Simulation summary

crystal & symmetry & system & method & remark & result & expt. \\
\hline
indium sulfide & No. 12 & - & r²SCAN & - & volume 23 Å³ per atom & In2S3 (R-3c): volume 21.83 Å³/atom (diffraction) \\
Mg4AuCu3 & No. 123 & - & HSE06 & - & calculated band gap 0.0 eV & - \\
NaAgCaSnS4 & No. 82 & - & HSE06 & - & mean electron mass 0.37 electron masses & - \\
chalcopyrite BeSiP2 & - & - & GGA-PBEsol & - & volume 16 Å³ per atom & - \\
CoCuSn2 & No. 164 & - & GGA-PBEsol & - & resistivity at 300 K 11 μΩ cm & - \\
Ba2RhTaO6 & No. 225 & - & HSE06 & - & Poisson's ratio (Hill average) 0.255; longitudinal speed of sound in a polycrystal 6.261 km/s; transverse speed of sound in a polycrystal 3.591 km/s; elastic Debye temperature 503.1 K & - \\
indium antimonide & - & +2.4% uniaxial strain along [110] & r²SCAN & doubtful: the gap is so narrow that the bands may be crossed or inverted & calculated smallest direct gap 0.058 eV & unstrained InSb (zinc blende, F-43m): band gap 0.17 eV (300 K, FTIR transmittance) \\
rhombohedral BiFeO3 & R3c & -1% uniaxial strain along [0001] & HSE06 & without LO-TO splitting & top optical phonon 676 cm⁻¹ & unstrained BiFeO3 (R3c): highest zone-centre phonon 598.84 cm⁻¹ (E mode, highest Raman-active mode) \\
Ge2Sn3 & No. 160 & - & GFN1-xTB (tight binding) & - & volume 29 Å³ per atom & - \\
Cu2AlGaCl8 & C2 & - & HSE06 & - & highest zone-centre vibration of the computed cell 491.3 cm⁻¹; energy of mixing from CuGaCl4 and CuAlCl4 in the I-4 structure 0.013 meV/atom & - \\
barium disilicide & No. 186 & - & SOGGA & - & volume 25 Å³ per atom & BaSi2 (P-3m1): volume 25.20 Å³/atom (diffraction) \\
InB2P3 & No. 156 & - & SevenNet-0 (machine-learned potential) & - & energy of formation -0.1 eV per atom & - \\
Cd3SbBr3 & No. 6 & - & GGA-PBEsol & - & mean electron mass 0.14 electron masses & - \\
gallium niobate & No. 82 & - & GGA-PBEsol & - & density 2.512 g/cm³; mean distance to the nearest neighbour 1.823 Å; lattice constant a 5.960 Å; lattice constant c 8.434 Å; mean distance from the Nb site to its 4 nearest neighbours 1.832 Å & - \\
NaLa2TaO6 & No. 14 & -2.4% biaxial strain in the (010) plane & HSE12s+SOC & - & calculated smallest direct gap 6.101 eV; energy relative to the unstrained cell 9.089 meV/atom; mean in-plane stress, positive in tension -4.590 GPa & - \\
Cd4Co & No. 87 & +2.25% biaxial strain in the (001) plane & r²SCAN & doubtful & lowest optical phonon at the zone centre (negative if imaginary) 14.56 cm⁻¹ & - \\
FePd2Cu & No. 123 & -0.75% uniaxial strain along [001] & PBEsol+DMFT & - & largest lasting moment of a d shell in the paramagnet 2.881 μB; largest instantaneous moment of a d shell 3.004 μB & - \\
tin sesquioxide & No. 148 & +2.4% biaxial strain in the (0001) plane & HSE06 & - & calculated smallest direct gap 3.419 eV & - \\
CaAs2 & No. 11 & - & HSE06 & doubtful: differences from other cells or methods may come from unequal k-meshes, smearings or other settings; without LO-TO splitting & top optical phonon 263 cm⁻¹ & - \\
Ag2CdGeSeTe3 & No. 8 & - & rSCAN & doubtful: it includes the strain energy of another functional's geometry & energy of formation -0.2 eV per atom & - \\
V2FeW & No. 123 & - & HISS & - & volume 13 Å³ per atom & - \\
Sc3C & R-3c & - & GGA-PBEsol & - & elastic constant C33 177.5 GPa; elastic constant C44 36.19 GPa; Poisson's ratio (Hill average) 0.279; longitudinal speed of sound in a polycrystal 6.577 km/s; transverse speed of sound in a polycrystal 3.643 km/s; elastic Debye temperature 457.0 K & - \\
La2NiTe & R-3m & - & r2SCAN+rVV10 & - & volume 29 Å³ per atom & - \\
Ra2LaMoO6 & No. 225 & - & PBEsol+U+SOC & - & density of states within about 0.2 eV of the Fermi level 0.397 states/eV per atom & - \\